Q: What does DFT-PBE give for Ta5NbN6 in R3 (at 3 GPa)?
A: The density of states within about 0.4 eV of the Fermi level is 0.253 states/eV per atom.

Q: What does rev-vdW-DF2 give for CdTiCl6 in R-3m, rhombohedral?
A: The energy of formation is -1.4 eV/atom.

Task: estimate the DFT-HSE06 result for Mo4GaSe4S4 in Cm, monoclinic.
Answer: largest spin moment on one atom 0.224 μB

As measured, MoN (phase not stated) has a formation enthalpy of -70 kJ/mol.
Task: estimate the PW91 result for molybdenum mononitride in P6_3mc, hexagonal (initially wurtzite) (remark: doubtful: it includes the strain energy of another functional's geometry).
Answer: energy of formation -0.2 eV/atom

Q: What does vdW-DF-cx give for hafnium(IV) chloride in P2/c, monoclinic (remark: doubtful)?
A: The hole mass (harmonic mean over directions) is 1.775 m_e.

Experiment gives SiC (R3m) a volume of 10.33 Å³/atom (diffraction).
Q: What does PET-OMAD-S (machine-learned potential) give for 4H-carborundum (initialized in the P63mc phase)?
A: The volume is 10 Å³/atom.

Experiment gives BaTiO3 (Pm-3m) a band gap of 3.41 eV (thermal gap from high-temperature equilibrium conductivity (above 600 C), conductivity minimum vs PO2).
Q: What does HSEsol give for cubic barium metatitanate in Pm-3m, cubic?
A: The computed smallest direct gap is 3.174 eV.

In experiments on ZnO (P63mc), the bulk modulus is 142.56 GPa (wurtzite, single crystal, 298 K, adiabatic, Hill average, ultrasonic pulse).
Task: estimate the PBEsol+D3 result for wurtzite ZnO in P63mc.
Answer: bulk modulus 169 GPa

Task: estimate the PET-OMAD-S+D3(BJ) (machine-learned potential) result for GaIn2AsSb2 in Imm2.
Answer: volume 29 Å³/atom

As measured, KTaO3 (Pm-3m) has a smallest direct gap of 4.15 eV (295 K, spectroscopic ellipsometry).
Task: estimate the DFT-HSE06 result for potassium metatantalate in Amm2, orthorhombic.
Answer: computed smallest direct gap 4.240 eV

Q: What does WC give for Mn2PtNi9 in P4/mmm, tetragonal?
A: The net moment is 1.0 μB/atom.

Task: estimate the DFT-PBE result for ordered Mo0.5W0.5O3 in Amm2, orthorhombic.
Answer: computed band gap 1.4 eV